Simulation summary

SevenNet-0 (machine-learned potential) predicts that BaZrO2 (R3m) has a bulk modulus of 85 GPa.

SevenNet-0 (machine-learned potential) gives Ca2LaGeP (P4mm) (remark: doubtful: it relaxed to a cell whose proportions differ from the given one's by over 8%) a shear modulus (Hill average) of 7.79 GPa, a Young's modulus (Hill average) of 21.65 GPa, an elastic constant C11 of 50.49 GPa, an elastic constant C12 of 17.96 GPa, an elastic constant C13 of 24.72 GPa and an elastic constant C33 of 63.48 GPa.

DFT-PBE predicts that CsCl-type TiRu (under biaxial strain of -1.6% in the (110) plane) has a volume of 14.3 Å³/atom. In experiments on unstrained TiRu (Pm-3m), the volume is 14.47 Å³/atom (diffraction).

rev-vdW-DF2 gives GeSb2S2Te2 (R3m) (at p = 2 GPa) a lattice constant a of 4.023 Å, a lattice constant c of 37.62 Å, a density of 6.003 g/cm³, a mean distance to the nearest neighbour of 2.794 Å, a shortest distance from S to its first shell of neighbours of 2.576 Å and a longest distance from S to its first shell of neighbours of 2.685 Å.

r2SCAN+rVV10 predicts that VReS2Te2 (P-6m2) (under biaxial strain of -1.5% in the (0001) plane) has a density of states within about 0.2 eV of the Fermi level of 0.476 states/eV per atom.

rev-vdW-DF2 predicts that ordered Hf0.5Zr0.5TaSe4 (P2/m) has a density of states within about 0.4 eV of the Fermi level of 0.404 states/eV per atom.

DFT (LDA) gives LaYSc2O6 (Cm) (+2% biaxial strain in the (001) plane) (remark: doubtful) a hole mass (harmonic mean over directions) of 1.633 m_e.

HSE06@PBE gives HgBe2S3 (P63mc) a computed smallest direct gap of 2.003 eV.

DFT (LDA) gives TlBiS2 (R-3m) (-2.4% strain applied along the [11-20] axis) a lowest optical phonon at the zone centre (negative if imaginary) of 51.51 cm⁻¹.

HSE06@PBE gives ordered In0.125Ga0.75Al0.125N (Cm) (-3% strain applied along the [100] axis) a computed smallest direct gap of 2.939 eV.

DFT-PBEsol gives LaYIn2O6 (P3m1) a formation energy of -2.51 eV/atom.

PW91 predicts that Ba2LaTaO6 (C2/m) (biaxially strained by +2% in the (001) plane, cell otherwise fixed) has a computed band gap of 3.47 eV.

PET-OMat-S (machine-learned potential) gives FeCo2Ni (P4mm) a shear modulus (Hill average) of 80.25 GPa, a Young's modulus (Hill average) of 207.2 GPa, an elastic constant C11 of 315.1 GPa, an elastic constant C12 of 41.84 GPa, an elastic constant C13 of 130.7 GPa and an elastic constant C33 of 249.5 GPa.

DFT-PBEsol predicts that 21R-SiC (under biaxial strain of -0.8% in the (0001) plane) has an electron effective mass of 0.50 m_e. Experiment gives unstrained SiC (phase not stated) an electron mass of 0.6 m_e.

DFT-PBE predicts that ordered Sc0.8Al0.2N (C2/m) has a volume of 10.9 Å³/atom.

DFT-PBE predicts that anatase HfO2 (remark: doubtful: it includes the strain energy of another functional's geometry) has an energy relative to the Pca21 structure of -35.36 meV/atom.